FeO6Pb2Ta [#123] | WC (remark: not the ground state) | DOS within ~0.2 eV of E_F 0.276 states/eV per atom | degree of spin polarisation around E_F -49.69 % | maximum local spin moment 3.165 μB [lab value: FeO6Pb2Ta (alloy, R3m): ordered moment = 3.08 μB (for Fe, 10 K, neutron powder diffraction)]
ordered In0.5Sc0.5N [#164] | PBEsol (remark: doubtful) | hole effective mass m_h* harmonically averaged over directions 0.251 mₑ
BInN2 [#164] | PET-OMat-S (machine-learned potential) | lowest q = 0 optical phonon frequency ν_opt (minus sign if imaginary) -589.8 cm⁻¹
CoFeMnNi [#119] | MEAM (force field) (remark: without LO-TO splitting) | highest phonon wavenumber at q = 0 (without LO–TO splitting) 270 cm⁻¹